{"compound": "SrTa3O4", "space_group": "Ama2", "method": "r2SCAN", "calculated electronic band gap [eV]": 0.00}
{"compound": "orthorhombic Lu2Fe3Si4", "space_group": "Cmcm, No. 63", "method": "r2SCAN", "calculated electronic band gap [eV]": 0.00}
{"compound": "tetragonal CdFe2Te4", "space_group": "I-4, No. 82", "method": "HSE06", "calculated electronic band gap [eV]": 1.26}
{"compound": "triclinic MgSO3·5H2O", "space_group": "P-1, No. 2", "method": "HSE06", "calculated electronic band gap [eV]": 6.55}
{"compound": "monoclinic TlCd5O(OH)6F5", "space_group": "Pm, No. 6", "method": "HSE06", "calculated electronic band gap [eV]": 2.75}
{"compound": "orthorhombic Sr9La6Al6Re4O35", "space_group": "Immm, No. 71", "method": "HSE06", "calculated electronic band gap [eV]": 2.69}
{"compound": "monoclinic CaLaCuMnO6", "space_group": "Pc, No. 7", "method": "HSE06", "calculated electronic band gap [eV]": 1.86}
{"compound": "hexagonal Co2CuGe3", "space_group": "P63cm, No. 185", "method": "r2SCAN", "calculated electronic band gap [eV]": 0.00}
{"compound": "orthorhombic Sr3Fe2O5", "space_group": "Cmmm, No. 65", "method": "r2SCAN+U", "calculated electronic band gap [eV]": 1.44}
{"compound": "monoclinic Be2PdBr6", "space_group": "C2/m, No. 12", "method": "optB86b-vdW", "calculated electronic band gap [eV]": 1.22}
{"compound": "cubic TiMo", "space_group": "Pm-3m, No. 221", "method": "r2SCAN", "calculated electronic band gap [eV]": 0.00}
{"compound": "tetragonal CsNaMn2P2", "space_group": "P4/nmm, No. 129", "method": "HSE06", "calculated electronic band gap [eV]": 1.55}
{"compound": "high-temperature BaSiO3", "method": "GW (G0W0@r2SCAN)", "calculated electronic band gap [eV]": 7.58}
{"compound": "beta-Li3PO4", "space_group": "Pmn21", "method": "HSE06", "calculated electronic band gap [eV]": 8.01, "experiment": "Li3PO4 (Pnma): optical gap = 8.37 eV (single crystal, 78 K, optical absorption edge at K = 100 cm-1)"}
{"compound": "Tl2MoSe4", "space_group": "P21/c", "method": "r2SCAN", "calculated electronic band gap [eV]": 1.33}
{"compound": "monoclinic Ba6Hf4ReTcO18", "space_group": "P2/m, No. 10", "method": "HSE06", "calculated electronic band gap [eV]": 1.84}
{"compound": "tetragonal AgMn2AlTe4", "space_group": "P-4m2, No. 115", "method": "HSE06", "calculated electronic band gap [eV]": 1.36}
{"compound": "rhombohedral Ga4O3", "space_group": "R-3m, No. 166", "method": "r2SCAN", "calculated electronic band gap [eV]": 0.00}
{"compound": "NiTcO3", "space_group": "R3c", "method": "r2SCAN+U", "calculated electronic band gap [eV]": 1.55}
{"compound": "Mg3Be7H20", "space_group": "Pc", "method": "r2SCANh", "calculated electronic band gap [eV]": 5.72}
{"compound": "MgCoAl", "space_group": "Imma", "method": "PBEsol", "calculated electronic band gap [eV]": 0.00}
{"compound": "tetragonal Li13Mn4(PO4)3P4", "space_group": "I-42m, No. 121", "method": "HSE06", "calculated electronic band gap [eV]": 1.85}
{"compound": "orthorhombic Ba2NiAs2", "space_group": "Cmcm, No. 63", "method": "HSE06", "calculated electronic band gap [eV]": 0.00}
{"compound": "trigonal MnS", "space_group": "P-3m1, No. 164", "method": "r2SCAN+rVV10", "calculated electronic band gap [eV]": 1.89}
{"compound": "Al3BC3", "space_group": "Pnma", "method": "HSE06", "calculated electronic band gap [eV]": 2.55}
{"compound": "hollandite TiO2", "space_group": "I4/m, No. 87", "method": "DD-r2SCANH", "calculated electronic band gap [eV]": 4.78, "experiment": "TiO2 (phase not stated): band gap = 3.0 eV (298 K)"}
{"compound": "NaTh2AgSb2O2", "space_group": "P-4m2", "method": "HSE06", "calculated electronic band gap [eV]": 0.68}
{"compound": "triclinic Ba3YWAs5", "space_group": "P-1, No. 2", "method": "HSE06", "calculated electronic band gap [eV]": 0.74}
{"compound": "chalcopyrite ZnSiN2", "method": "DD-RSH-CAM with spin-orbit coupling", "calculated electronic band gap [eV]": 5.35}
{"compound": "Mn4HTe2Br3", "space_group": "P21", "method": "HSE06", "calculated electronic band gap [eV]": 1.04}
{"compound": "tetragonal Mn4BeAlB4", "space_group": "I-4m2, No. 119", "method": "r2SCAN", "calculated electronic band gap [eV]": 0.00}
{"compound": "orthorhombic LiScO2", "space_group": "Pnma, No. 62", "method": "HSE06", "calculated electronic band gap [eV]": 5.89}